1. Cu2GaScO4 (space group P-3m1): PBEsol cell volume per atom 12 Å^3/atom
2. Ag2VAlO4 (space group Imma, orthorhombic): r2SCAN net spin moment 0.0 Bohr magnetons per atom
3. PtPd2NiSi4 (space group Pm, monoclinic), -1.6% (001) biaxial strain: PW91 cell volume per atom 14 Å^3/atom
4. SnWO5 (space group Pm): PBE theoretical band gap 0.3 eV
5. Zr2Se3S, two-dimensional (2D) nanosheet, biaxial strain ε_∥ = +1.5%: MS2 (remark: doubtful) ionisation energy 6.2 eV
6. ZrIn3N4 (space group Pm-3m, cubic): PBEsol lowest zone-center optical phonon frequency (negative if imaginary) 117.6 cm^-1
7. TiO2 (space group P3121, trigonal), -1% (0001) biaxial strain: vdW-DF-C09 theoretical E_g^dir 3.514 eV; vs observed: unstrained TiO2 (anatase, I41/amd): smallest direct gap 3.5 eV
8. CuAlSe2 (space group Amm2, orthorhombic): rev-vdW-DF2 cell volume per atom 20 Å^3/atom; vs observed: CuAlSe2 (I-42d): volume 21.54 Å³/atom (diffraction)
9. face-centered cubic Au: EAM (force field) cell volume per atom 17 Å^3/atom; vs observed: volume 16.96 Å³/atom (diffraction)
10. Hf3GeO8 (space group P2/m, monoclinic), under 3 GPa pressure: GLLB-SC hole effective mass (harmonic mean over directions) 2.254 m0
11. PbLaFe2O6 (space group R32, rhombohedral): HSE06 net spin moment 0.9 Bohr magnetons per atom
12. In2AlAs3 (space group P3m1, trigonal): PBE+D3 theoretical band gap 0.2 eV